Q: What does PBE give for tetragonal Hf1 O8 Ti1 Zr2 in I-4, tetragonal?
A: The volume is 11.2 Å³ per atom.

Q: What does rev-vdW-DF2 give for monoclinic Fe1 P1 S3 in C2/m, monoclinic?
A: The volume is 18.6 Å³ per atom.
In experiments on it, the volume is 19.57 Å³/atom (diffraction).

Task: estimate the GFN1-xTB (tight binding) result for tetragonal Al2 As1 P1 in P-4m2, tetragonal.
Answer: volume 21.4 Å³ per atom

Task: estimate the PBEsol result for orthorhombic Co1 Si1 Ti1 in Pnma, orthorhombic.
Answer: volume 12.6 Å³ per atom

Task: estimate the rev-vdW-DF2 result for rhombohedral Ge1 Sb2 Se1 Te3 in R3m, rhombohedral.
Answer: volume 29.7 Å³ per atom

Q: What does PBEsol give for monoclinic Al1 In1 O3 in Cm, monoclinic?
A: The volume is 11.4 Å³ per atom.

Task: estimate the PBEsol result for rhombohedral Cu3 K1 O2 in R-3m, rhombohedral.
Answer: volume 16.3 Å³ per atom

Q: What does PBE give for rhombohedral Al1 As1 Bi1 Fe1 O6 in R3, rhombohedral?
A: The volume is 12.8 Å³ per atom.